Simulation summary

According to DFT (r2SCAN), monoclinic W8Ir8MnCo15 (No. 8) has a lattice parameter a of 10.44 Å, a lattice parameter b of 8.494 Å and a length of lattice vector c of 9.200 Å.

According to DFT (r2SCAN), Ni substituting for Cu in cubic TaPtCu4 (No. 216) (doped with 25% nickel) has a lattice parameter a of 6.709 Å, a mean distance between the dopant and its 6 nearest neighbours of 2.372 Å and a lattice volume change on a per-atom basis of -1.383 %.

At the DFT (r2SCAN) level, Fe substituting for vanadium in ilmenite-type CuVO3 (No. 148) (1 out of 8) shows a lattice parameter a of 4.949 Å, a length of lattice vector c of 13.96 Å, a mean distance between the dopant and its 3 nearest neighbours of 1.918 Å and a lattice volume change on a per-atom basis of 0.107 %.

According to DFT (PBEsol), Pd substituting for Ni in tetragonal Y2PtNiC (No. 123) (1 out of 6) has a lattice parameter a of 4.900 Å, a length of lattice vector c of 3.629 Å, a mean distance between the dopant and its 2 nearest neighbours of 1.951 Å and a lattice volume change on a per-atom basis of 1.157 %.

According to DFT (PBEsol), tetragonal MnAgIn2Te4 (No. 121) has a lattice parameter a of 6.483 Å and a length of lattice vector c of 12.53 Å.

At the DFT (r2SCAN) level, tetragonal TiMoSn (No. 139) shows a lattice parameter a of 3.168 Å, a length of lattice vector c of 22.76 Å, a crystal density of 7.635 g/cm3, a mean nearest-neighbour distance of 2.779 Å and a minimum distance between any two atoms of 2.689 Å.

At the DFT (r2SCAN) level, Y substituting for Ba in Ba2LaTaO6 (R-3) (1 in 8) shows a lattice parameter a of 6.136 Å, a length of lattice vector c of 14.69 Å, a mean distance between the dopant and its 3 nearest neighbours of 2.365 Å and a lattice volume change on a per-atom basis of -1.409 %.

According to DFT (r2SCAN), Mo substituting for Cu in delafossite copper gallium oxide (doped with 14.3% molybdenum) has a lattice parameter a of 2.969 Å, a length of lattice vector c of 17.45 Å, a mean distance between the dopant and its 2 nearest neighbours of 2.068 Å and a lattice volume change on a per-atom basis of 1.982 %.

According to DFT (r2SCAN), rhombohedral lead metastannate (No. 167) has a lattice parameter a of 5.776 Å and a length of lattice vector c of 14.01 Å.

According to DFT (r2SCAN), Bi substituting for S in LaCu3S3 (R-3) (1 in 12) has a lattice parameter a of 6.805 Å, a length of lattice vector c of 20.32 Å, a mean distance between the dopant and its 4 nearest neighbours of 2.666 Å and a lattice volume change on a per-atom basis of 2.865 %.

According to r²SCAN+D3(BJ), triclinic indium monoselenide (No. 2) has a lattice parameter a of 4.103 Å, a lattice parameter b of 4.757 Å, a length of lattice vector c of 6.212 Å, a crystal density of 5.995 g/cm3, a mean nearest-neighbour distance of 2.677 Å and a Se–neighbour distance averaged over the 3 closest atoms of 2.683 Å. Experimentally, InSe (phase not stated) has a density of 5.55 g/cm³.

According to DFT (r2SCAN), Ge substituting for S in CuCNS (P63mc) (1 in 8) has a lattice parameter a of 3.790 Å, a length of lattice vector c of 11.00 Å, a d_avg (doped site to nearest atom) of 1.941 Å and a lattice volume change on a per-atom basis of 0.880 %.

At the DFT (PBEsol) level, tetragonal Ti2MnIr2NiAl2 (No. 115) shows a lattice parameter a of 4.195 Å and a length of lattice vector c of 6.003 Å.

At the hybrid DFT (HSE06) level, monoclinic BaCaC2O6 (No. 11) shows a lattice parameter a of 6.565 Å, a lattice parameter b of 5.240 Å and a length of lattice vector c of 8.177 Å. In experiments on it, a = 6.55, b = 5.244, c = 8.109 Å (barytocalcite, monoclinic, single crystal, 293 K, single-crystal XRD, on the paper's own axes).

At the DFT (r2SCAN) level, RbMg4P2As (P4/mmm) shows a lattice parameter a of 4.390 Å and a length of lattice vector c of 10.41 Å.

At the DFT (r2SCAN) level, monoclinic Sn2Ge3 (No. 8) shows a lattice parameter a of 7.404 Å, a lattice parameter b of 4.275 Å and a length of lattice vector c of 17.63 Å.

According to DFT (r2SCAN), Mo substituting for Sc in AlB2-type ScB2 (P6/mmm) (1 in 18) has a lattice parameter a of 3.131 Å, a length of lattice vector c of 3.506 Å, a mean distance between the dopant and its 12 nearest neighbours of 2.492 Å and a lattice volume change on a per-atom basis of -1.308 %.

According to DFT (r2SCAN), Ir substituting for Rh in cubic TaRhCu4 (No. 216) (1 out of 4) has a lattice parameter a of 6.706 Å, a mean distance between the dopant and its 16 nearest neighbours of 2.811 Å and a lattice volume change on a per-atom basis of -0.022 %.

According to r²SCAN+D3(BJ), orthorhombic InSbTe3 (No. 62) has a lattice parameter a of 10.89 Å, a lattice parameter b of 4.401 Å, a length of lattice vector c of 14.58 Å, a crystal density of 5.885 g/cm3, a mean nearest-neighbour distance of 2.774 Å and an average interlayer spacing of 7.291 Å.

According to DFT (r2SCAN), monoclinic RhAsTe (No. 14) has a lattice parameter a of 6.430 Å, a lattice parameter b of 6.213 Å, a length of lattice vector c of 6.403 Å, a crystal density of 8.207 g/cm3, a mean nearest-neighbour distance of 2.517 Å and a β (conventional cell) of 104.9 °. Experimentally, RhAsTe (pyrite-type derivative) has a density of 8.66 g/cm³ (298 K, X-ray density).

At the DFT (r2SCAN) level, monoclinic Hf2FeSi2 (No. 12) shows a lattice parameter a of 9.716 Å, a lattice parameter b of 3.879 Å and a length of lattice vector c of 9.332 Å.

According to DFT (PBEsol), Co2AlSi (P4/mmm) has a lattice parameter a of 2.681 Å, a length of lattice vector c of 6.044 Å, a crystal density of 6.612 g/cm3, a mean nearest-neighbour distance of 2.380 Å and a minimum distance between any two atoms of 2.332 Å.

At the DFT (r2SCAN) level, F substituting for O (site 4 of 4) in monoclinic YLuTa2O8 (No. 5) (doped with 6.25% fluorine) shows a lattice parameter a of 6.904 Å, a lattice parameter b of 10.92 Å, a length of lattice vector c of 5.076 Å, a d_avg (doped site to nearest atom) of 2.097 Å and a lattice volume change on a per-atom basis of 0.404 %.

At the DFT (r2SCAN) level, As substituting for Si (next to 3 Ru, 4 Sc and 2 Ti) in monoclinic Sc2TiRu3Si3 (No. 8) (1 out of 9) shows a lattice parameter a of 6.761 Å, a lattice parameter b of 11.61 Å, a length of lattice vector c of 3.439 Å, a mean distance between the dopant and its 9 nearest neighbours of 2.658 Å and a lattice volume change on a per-atom basis of 0.749 %.

At the DFT (PBEsol) level, monoclinic In3Te2 (No. 12) shows a lattice parameter a of 7.494 Å, a lattice parameter b of 4.346 Å, a length of lattice vector c of 9.465 Å, a crystal density of 6.695 g/cm3, a mean nearest-neighbour distance of 3.057 Å and a Te–neighbour distance averaged over the 6 closest atoms of 3.089 Å.

At the hybrid DFT (HSE06) level, W substituting for Ge (site 2 of 3) in triclinic CaGe2O5 (1 out of 12) shows a lattice parameter a of 5.442 Å, a lattice parameter b of 5.593 Å, a length of lattice vector c of 6.965 Å, a mean distance between the dopant and its 6 nearest neighbours of 2.016 Å and a lattice volume change on a per-atom basis of 1.746 %.

At the DFT (r2SCAN) level, Ta substituting for Nb (site 1 of 2) in trigonal Ti3Nb2W2N7 (No. 156) (doped with 25% tantalum) shows a lattice parameter a of 2.889 Å, a length of lattice vector c of 19.66 Å, a mean distance between the dopant and its 6 nearest neighbours of 2.210 Å and a lattice volume change on a per-atom basis of -0.037 %.

At the DFT (PBEsol) level, Gd substituting for Ta in alpha-tantalum hemicarbide (1 out of 18) shows a lattice parameter a of 3.116 Å, a length of lattice vector c of 4.953 Å, a mean distance between the dopant and its 3 nearest neighbours of 2.342 Å and a lattice volume change on a per-atom basis of 2.057 %.

At the DFT (PBEsol) level, trigonal InAl5N3P3 (No. 156) shows a lattice parameter a of 3.537 Å and a length of lattice vector c of 17.20 Å.

At the DFT (r2SCAN) level, monoclinic Ti5Ge (No. 12) shows a lattice parameter a of 3.943 Å, a lattice parameter b of 13.02 Å and a length of lattice vector c of 3.844 Å.

According to DFT (r2SCAN), Cr substituting for Mn in SrMnP (P4/nmm) (1 in 8) has a lattice parameter a of 3.800 Å, a length of lattice vector c of 9.474 Å, a mean distance between the dopant and its 4 nearest neighbours of 2.320 Å and a lattice volume change on a per-atom basis of 1.115 %.

At the DFT (r2SCAN) level, P substituting for Ga (site 2 of 2) in beta-gallium(III) selenide (No. 9) (1 out of 12) shows a lattice parameter a of 6.818 Å, a lattice parameter b of 11.78 Å, a length of lattice vector c of 6.653 Å, a mean distance between the dopant and its 4 nearest neighbours of 2.509 Å and a lattice volume change on a per-atom basis of 1.856 %.